Calculated properties

Task: estimate the r2SCAN result for the potassium iridium oxide K6Ir2O9 [Cmcm, no. 63] (remark: the crystal is unstable).
Answer: reaction energy for O2 evolution 1.05 eV per molecule

Task: estimate the HSE06 result for Cd1 F2 O6 S2 [P-3, no. 147].
Answer: calculated minimum direct energy gap 7.32 eV

Task: estimate the r2SCAN+U+rVV10 result for a (001) slab of nickel molybdenum oxide Ni5Mo7O26 [P2, no. 3].
Answer: surface formation energy 0.40 J/m²

Task: estimate the HSE06 result for B1 O5 Pb1 V1 [P3121, no. 152].
Answer: calculated minimum direct energy gap 3.83 eV

Task: estimate the DD-r2SCANH with spin-orbit coupling result for Na2LiY2B3N6 [Pn-3m].
Answer: excess of the smallest direct bandgap over the fundamental bandgap at the DD-r2SCANH level 0.00 eV

Q: What does r2SCAN give for Zn2Mo3O8 [R-3m]?
A: The V/N is 11.5 Å³/atom.
In experiments on Zn2Mo3O8 (P63mc), the volume is 10.94 Å³/atom (diffraction).

Task: estimate the the study of a defect in DD-RSH-CAM (with r2SCAN+rVV10's lattice and size correction) result for Va_{S} in Ge1 S1 Se1 [P21/c, no. 14].
Answer: DD-RSH-CAM acceptor transition level of the defect relative to the valence band maximum 2.79 eV, depth of the deepest CTL from the closest band edge (DD-RSH-CAM functional) 0.72 eV and anion vacancy donor level below the conduction band minimum (DD-RSH-CAM) 2.82 eV

Task: estimate the r2SCAN result for Hf4 N1 O1 [P21/c, no. 14].
Answer: incompressibility 187 GPa

Task: estimate the r2SCAN result for the scandium gallium oxide ScGa3O6 [Pna21, no. 33].
Answer: formation energy from the elements -2.51 eV atom⁻¹

Q: What does r2SCAN give for the La-Hf compound La2Hf3 [Cmcm, no. 63]?
A: The V/N is 28.8 Å³/atom.

Task: estimate the G0W0 with the Bethe-Salpeter equation (from r2SCAN) result for the niobium vanadium oxide NbVO5 [P4/n, no. 85].
Answer: lowest direct excitonic transition energy from G₀W₀ and the Bethe–Salpeter equation 3.19 eV and calculated exciton binding energy included in the optical gap 0.53 eV

Q: What does r2SCAN give for the (110) surface of Ta2VN5 [Cmcm]?
A: The surface formation energy is 0.92 J/m².

Q: What does HSE06 with spin-orbit coupling where it matters, at 300 K give for Ga2 O5 Si1 [Pnma, no. 62] (carriers: electrons)?
A: The electron density-of-states effective mass (HSE06) is 0.37 m₀.

Q: What does r2SCAN give for As1 Hf3 N3 [C2/m, no. 12]?
A: The net magnetic moment μ is 0.00 μB/atom.

Q: What does G0W0@r2SCAN give for PbCd7Cl12F6 [P312]?
A: The calculated G₀W₀ quasiparticle band gap is 4.05 eV.

Task: estimate the r2SCAN result for a (111) slab of nickel gallium antimonide NiGaSb [F-43m, no. 216] (NSP calculation).
Answer: surface formation energy 0.70 J/m²

Task: estimate the r2SCAN+rVV10 result for CuInHfSe3 [Cmcm].
Answer: net magnetic moment μ 0.00 μB/atom

Q: What does r2SCAN give for the magnesium boride Mg2B3 [R-3m, no. 166]?
A: The incompressibility is 124 GPa.

Task: estimate the r2SCAN result for Sr4GeSi [P4/mmm].
Answer: V/N 37.1 Å³/atom

Q: What does r2SCAN+rVV10 give for O20 Re2 Te3 Zn4 [P-3, no. 147]?
A: The net magnetic moment μ is 0.00 μB/atom.

Task: estimate the r2SCAN+rVV10 result for B1 Se1(0001) surface [R-3m, no. 166].
Answer: ionization potential (semilocal DFT) 4.76 eV and electron affinity (semilocal DFT) 2.92 eV

Task: estimate the r2SCAN result for the yttrium aluminum nitride YAlN2 [Fdd2, no. 43].
Answer: net magnetic moment μ 0.00 μB/atom

Task: estimate the HSE06+MBD-FI (on r2SCAN+D4's structures) result for I1 Nb1 Te1 [C2/m, no. 12] (scheme: MBD-FI, parts: layers).
Answer: E_exf (HSE06+MBD-FI) 15.8 meV/Å²

Task: estimate the r2SCAN+rVV10 result for AgHg2BSe4 [P1] (no spin).
Answer: calculated band-gap energy 0.42 eV

Q: What does HSE06+D3 give for H1 N71 W4 [P1, no. 1]?
A: The V/N is 15.3 Å³/atom.

Q: What does r2SCAN+rVV10 give for Al1 Ga2 S2 Se2 [P63/mmc, no. 194]?
A: The V/N is 22.1 Å³/atom.

Q: What does r2SCAN give for the strontium tantalum nitride SrTaN2 [P4/nmm, no. 129]?
A: The V/N is 15.8 Å³/atom.

Q: What does r2SCAN give for the Rh-Al-Sn compound Rh3Al2Sn [P4/mmm, no. 123]?
A: The shear modulus is 58 GPa and the Young's modulus (Y) is 158 GPa.

Q: What does RPBE give for As1 Cu1 Te1(100) surface [Pnma, no. 62]?
A: The RPBE ΔE_ads(*O) is 1.53 eV.

Q: What does r2SCAN give for a (11-2) slab of gadolinium thorium uranium oxide Gd2Th2UO10 [C2/m, no. 12]?
A: The surface formation energy is 0.83 J/m².

Task: estimate the HSE06+D3 result for CdIn2SnAs4 [I-42m].
Answer: formation energy from the elements -0.21 eV atom⁻¹

Task: estimate the r2SCAN+rVV10 result for Cd2 Hf2 Na1 S8 Sc1 [P2221, no. 17].
Answer: ρ_calc 4.76 g cm⁻³, signed distance to the hull of all other phases (positive above) 40 meV atom⁻¹ and atomisation energy per atom 4.83 eV atom⁻¹